Task: estimate the r2SCAN result for BaPdLiZn in R3m, no. 160.
Answer: cell parameter a 4.501 Å, cell parameter along the c axis 16.74 Å, mass per unit volume 5.363 g/cm^3, average nearest-neighbor distance ⟨dNN⟩ 2.738 Å and mean separation ⟨d⟩ between lithium and its 6 closest neighbors 2.685 Å

Q: What does r2SCAN give for Ti substituting for Ru in RuTlF6 in R-3 (1 in 4)?
A: The energy of substitution is -6.31 eV.

Q: What does HSE06+D3(BJ) give for a sheet of TiSe₂ in R3̄m, no. 166 (3 layers)?
A: The calculated band gap is 0.00 eV.
In experiments on TiSe2 (single layer, (1x1) normal phase, P-3m1), the band gap is 0.1 eV (monolayer, film, 300 K, ARPES).

Q: What does r2SCAN give for Sc6NiPt3Cu6 in P-6?
A: The calculated band gap is 0.00 eV.

Task: estimate the r²SCAN+SOC result for a (110)-oriented surface of PdAl₄Si in I4₁/amd, no. 141 (10.5 Å film) (remark: doubtful: it includes the strain energy of another functional's geometry).
Answer: surface energy per unit area 1.15 J/m^2

Q: What does r2SCAN give for substitutional Si on the Al site (SiAl) (next to 6 Ag and 4 Al) in YAg₇Al₅ in C2, no. 5 (1 in 10)?
A: The density of states within about 0.4 eV of the Fermi energy is 0.274 states/eV per atom.

Task: estimate the HSE06 result for a (112̄0)-oriented surface of AgAl₇ in R3̄m, no. 166 (4.3 Å film) (remark: doubtful: it includes the strain energy of another functional's geometry).
Answer: surface energy per unit area 1.00 J/m^2

Q: What does r2SCAN give for substitutional Se on the Si site (SeSi) in eulytine (Bi₄Si₃O₁₂) (1 in 6) (remark: doubtful: two programs disagree under PBEsol)?
A: The energy of substitution is 8.29 eV.

Q: What does optB88-vdW give for a neutral Sn monovacancy (VSn) in ordered Ba₀.₅Ca₀.₅SnO₃ in Pmn2₁, no. 31 (40-atom cell)?
A: The net magnetic moment of the simulation cell (spin only) is 4 μB and the largest on-site spin moment is 0.599 μB.

Task: estimate the HSE06 result for a neutral S monovacancy (VS) (site 1 of 2) in BaCu₂S₂ in Pnma, no. 62 (40-atom cell).
Answer: calculated max. energy gap near EF 2.162 eV and calculated highest occupied to lowest unoccupied eigenvalue gap 2.162 eV
As measured, undoped BaCu2S2 (α, Pnma) has a band gap of 2.3 eV.

Q: What does HISS give for substitutional Fe on the vanadium site (Fe_V) in a sheet of VPdTe₄ (1 in 6)?
A: The largest on-site spin moment is 1.760 μB.

Q: What does PET-OMat-S (machine-learned potential) give for TiVAl₂ in I4/mmm, no. 139?
A: The elastic tensor component C44 is 119.5 GPa and the Poisson's ratio (Voigt–Reuss–Hill average) is 0.297.

Q: What does PBEsol+DMFT give for NbFeNiGa in F4̄3m, no. 216?
A: The largest persistent d-electron local moment in the paramagnet is 0.922 μB and the maximum short-time (τ = 0) d-shell moment is 1.883 μB.

Q: What does PET-OMat-S (machine-learned potential) give for Ta₃NbC in C2/m, no. 12?
A: The enthalpy of formation is -0.30 eV per atom.

Task: estimate the r²SCAN+D3(BJ) result for a sheet of ordered MoS₀.₅SeTe₀.₅ in Cm, no. 8 (2 layers) (remark: doubtful).
Answer: ionization potential (IP) 5.36 eV

Q: What does r²SCAN-L give for substitutional Pb on the Mo site (PbMo) in MoPt₂ in Cmcm, no. 63 (1 in 12)?
A: The density of states within about 0.4 eV of the Fermi energy is 0.620 states/eV per atom.

Task: estimate the MEAM (force field) result for a (112̄0)-oriented surface of Mn₂FeCo in R3m, no. 160 (4.9 Å film).
Answer: surface energy per unit area 1.82 J/m^2

Q: What does HSE06 give for ordered NbW₀.₅Mo₀.₅Si₄ in Cmm2, no. 35?
A: The density of states within about 0.4 eV of the Fermi energy is 0.215 states/eV per atom.

Task: estimate the r2SCAN result for ZrIn2Ga in I4/mmm.
Answer: density of states within about 0.4 eV of the Fermi energy 0.297 states/eV per atom

Task: estimate the HSE06 result for ordered SrAs₂.₅P₀.₅ in Cm, no. 8 (remark: doubtful: it includes the strain energy of another functional's geometry).
Answer: formation energy referenced to the C2/m phases of SrP₃ and SrAs₃ 8.587 meV per atom

Task: estimate the TASK result for ordered Sn₀.₅Ge₀.₅Te in C2, no. 5.
Answer: calculated max. energy gap near EF 0.530 eV and calculated highest occupied to lowest unoccupied eigenvalue gap 0.530 eV

Q: What does PBEsol+D3(BJ) give for BaAu2SiSe4 in I222 (remark: doubtful: it includes the strain energy of another functional's geometry)?
A: The enthalpy of formation is -0.63 eV per atom.

Q: What does DD-r²SCANH give for CsRb2K2LiBi2 in R-3m?
A: The calculated band gap is 1.15 eV.

Q: What does r2SCAN give for neutral antisite Cu on the Pt sublattice (CuPt) in Pt₂NiCu₅ in Pmmm, no. 47 (32-atom cell)?
A: The density of states within about 0.4 eV of the Fermi energy is 0.760 states/eV per atom.